Calculated properties

At the revTPSS level, Fe2AsBr (P-6m2) (spins ferromagnetic) (remark: doubtful: it includes the strain energy of another functional's geometry) shows a formation enthalpy of 0.2 eV per atom. At the DFT (LDA) level, orthorhombic MgS₃Zn₂ (Pmn2₁) (lattice parameters set to MgCd₂S₃ values) shows a hole effective mass (harmonic mean over directions) of 0.426 mₑ. At the LAK level, orthorhombic IrPtTaW (Pmm2) (under 4 GPa) shows a density of states N(E) averaged over approximately EF ± 0.2 eV of 0.607 states/eV per atom and an average vF of 4.409 10⁵ m/s. At the DFT-PBEsol level, orthorhombic ordered Sc₀.₅Al₀.₂₅In₀.₂₅N (Imma) (under 3 GPa) shows a unit cell dimension a of 6.270 Å, a b lattice parameter of 8.770 Å, a unit-cell parameter c of 6.244 Å, a ρ of 5.566 g/cm3, a mean NN distance of 2.159 Å and a minimum first-shell distance around N of 2.117 Å. At the SevenNet-l3i5 (machine-learned potential) level, t-hafnium(IV) oxide shows an atomic volume of 11 Å³/atom. Experiment gives HfO2 (P21/c) a volume of 11.53 Å³/atom (diffraction). According to r²SCAN+D3(BJ), rhombohedral Bi₈Se₉ (R-3m) (lattice parameters set to Bi₈Te₉ values) has a calculated band gap of 0.0 eV. At the vdW-DF level, tetragonal aluminum orthoniobate (P-4m2) (under 10 GPa) shows a calculated band gap of 2.2 eV. At the HSE06@PBE level, NaIO2Cl2 (Cmcm) shows a calculated band gap of 4.1 eV. According to DFT-PBEsol, rhombohedral CN₄Zr₅ (R-3m) (under 4 GPa) has an atomic volume of 12 Å³/atom. At the GLLB-SC level, monoclinic ordered Hf₀.₂₅Zr₀.₅Ti₀.₂₅O₂ (Pm) ((100)-plane biaxial strain: -2.25%) (remark: doubtful) shows a me* of 5.62 mₑ. At the PBE+D3(BJ) level, monoclinic hafnium(IV) chloride (P2/c) shows an atomic volume of 27 Å³/atom. Experimentally, it has a volume of 27.35 Å³/atom (diffraction). According to PET-OMAD-S (machine-learned potential), orthorhombic CuTi (Amm2) (uniaxial strain ∥ [100]: -1%) has an atomic volume of 14 Å³/atom. In the lab, unstrained CuTi (P4/mmm) shows a volume of 14.08 Å³/atom (diffraction). At the PET-OMat-S (machine-learned potential) level, monoclinic ordered Sc₀.₆Al₀.₂Ga₀.₂N (Cm) shows a softest optical mode frequency at q = 0 (negative if unstable) of 73.14 1/cm. At the DFT-PBE level, rhombohedral C₂NbV (R-3m) shows a density of states N(E) averaged over approximately EF ± 0.2 eV of 0.433 states/eV per atom and an average vF of 4.827 10⁵ m/s. At the DFT-PBEsol level, triclinic AlGa₂O₆Sc (P1) (+1.5% equibiaxial strain in (100), other strain components zero) shows a calculated direct gap Eg,dir of 3.022 eV. According to DFT (r2SCAN), rhombohedral O₈SiWZr₂ (R3m) (uniaxial strain ∥ [0001]: +1.5%) has an atomic volume of 26 Å³/atom. At the r²SCAN0 level, KAlTi2O6 (Amm2) shows a calculated direct gap Eg,dir of 5.926 eV. At the PBE+D3 level, rock salt burnt lime (Fm-3m) shows a bulk modulus K of 110 GPa. In the lab, CaO (Fm-3m) shows a bulk modulus of 110 GPa (rocksalt (B1), approximate value). According to DFT-PBEsol, orthorhombic BaSSnTe (Pmm2) has an atomic volume of 33 Å³/atom. According to DFT (r2SCAN), monoclinic Cs₆FeMnO₅ (Cm) has a net magnetic moment μ of 0.1 μB/atom. At the DFT-PBE level, monoclinic GeIrPtSi (Pm) (+1% equibiaxial strain in (010), other strain components zero) shows a calculated band gap of 0.0 eV. According to DFT-PBE, hexagonal CoSnTi (P6₃/mmc) has a ρ of 7.961 g/cm3, a mean NN distance of 2.628 Å, a unit cell dimension a of 4.431 Å, a unit-cell parameter c of 5.532 Å and an average distance from the Co site to its 11 nearest neighbors of 2.787 Å. At the SevenNet-l3i5 (machine-learned potential) level, orthorhombic Ge₂NbO₆Zr (Pmm2) shows an atomic volume of 14 Å³/atom. According to DFT (LDA), cubic Au₃In (Pm-3m) has a density of states N(E) averaged over approximately EF ± 0.2 eV of 0.305 states/eV per atom.